Q: What does DFT (PBEsol) give for B₃NAs₂ (Imm2) (remark: doubtful: the gap is so narrow that the bands may be crossed or inverted)?
A: The theoretical minimum direct band gap is 0.445 eV.

Q: What does HSE06@PBE give for SbSI (P2₁/m) (under uniaxial strain of -1% in the [100] direction)?
A: The theoretical minimum direct band gap is 2.081 eV.
In the lab, unstrained SbSI (phase not stated) shows a smallest direct gap of 2.03 eV (thermoabsorption).

Q: What does DFT (r2SCAN) give for Li₆SbPTe₈ (Amm2) (remark: doubtful: the gap is so narrow that the bands may be crossed or inverted)?
A: The theoretical minimum direct band gap is 0.017 eV.

Q: What does DFT (PBE) give for K2PbSnBr6 (P4/mmm)?
A: The theoretical minimum direct band gap is 1.038 eV.

Q: What does HSE06@PBE give for BaAg2Se2 (I4/mmm) (+2% biaxial strain in the (001) plane)?
A: The theoretical minimum direct band gap is 1.097 eV.

Task: estimate the DFT-LDA result for zinc-blende GaAs.
Answer: theoretical minimum direct band gap 0.510 eV
Measurements on it find a band gap of 1.43 eV (zincblende).

Task: estimate the DFT (PBE) result for ordered Si₀.₂₅Sn₀.₅Ge₀.₂₅O₂ (Cmm2).
Answer: theoretical minimum direct band gap 1.107 eV

Task: estimate the DFT (r2SCAN) result for In2GaAlS6 (P-6m2) (at 4 GPa).
Answer: theoretical minimum direct band gap 1.123 eV

Task: estimate the rVV10 result for ordered Sn₀.₆₂₅Ge₀.₃₇₅O (Imm2) (+1.5% isotropic strain within the (001) plane).
Answer: theoretical minimum direct band gap 1.107 eV

Q: What does HSE06@PBE give for Sn₂HfBa₃O₉ (P4/mmm) (under uniaxial strain of +0.5% in the [110] direction)?
A: The theoretical minimum direct band gap is 3.496 eV.

Task: estimate the revTPSS result for ordered Ga₁.₅Al₀.₅O₃ (Cm).
Answer: theoretical minimum direct band gap 2.930 eV
As measured, Ga1.5Al0.5O3 (alloy, monoclinic beta, C2/m) has a band gap of 5.15 eV (film, XPS energy loss onset).

Task: estimate the hybrid DFT (HSE06) result for a sheet of MoWS4 (+1.5% biaxial strain in its plane).
Answer: theoretical minimum direct band gap 2.186 eV

Task: estimate the AM05 result for SnTi₂Ba₃O₉ (Pmm2).
Answer: theoretical minimum direct band gap 2.718 eV

Task: estimate the DFT-LDA result for ordered GaP₀.₅Sb₀.₅ (P4̄m2) (+1.5% isotropic strain within the (001) plane).
Answer: theoretical minimum direct band gap 0.153 eV

Q: What does hybrid DFT (HSE06) give for ordered ZrS₁.₅Se₀.₅ (P3m1)?
A: The theoretical minimum direct band gap is 1.838 eV.

Task: estimate the PBE+D3 result for a nanosheet of Sb₂Te₃.
Answer: theoretical minimum direct band gap 0.818 eV

Q: What does RPBE give for LiBaAs (P-6m2) (-2.4% biaxial strain in the (0001) plane)?
A: The theoretical minimum direct band gap is 0.750 eV.

Q: What does GFN1-xTB (tight binding) give for rutile (TiO₂) (+1% isotropic strain within the (001) plane)?
A: The theoretical minimum direct band gap is 1.517 eV.
Experimentally, unstrained TiO2 (rutile, P42/mnm) has a smallest direct gap of 3.2 eV.

Q: What does HSE06@PBE give for ordered Sn₀.₇₅Ge₀.₂₅O₂ (Immm)?
A: The theoretical minimum direct band gap is 2.328 eV.

Q: What does HSE03 give for MoCrMg₂O₈ (Amm2)?
A: The theoretical minimum direct band gap is 3.565 eV.

Q: What does HSE06@PBE give for Al₅GaAs₆ (Pm)?
A: The theoretical minimum direct band gap is 2.078 eV.

Q: What does DFT (PBEsol) give for CuAu-ordered Al₀.₅In₀.₅As (+2.4% isotropic strain within the (001) plane)?
A: The theoretical minimum direct band gap is 0.572 eV.

Q: What does hybrid DFT (HSE06) give for a nanosheet of CdI₂?
A: The theoretical minimum direct band gap is 3.726 eV.

Q: What does GW (G0W0 from PBE) give for tetragonal HfO₂?
A: The theoretical minimum direct band gap is 6.135 eV.
In the lab, HfO2 (monoclinic, P21/c) shows a smallest direct gap of 5.61 eV (powder, 300 K, diffuse reflectance).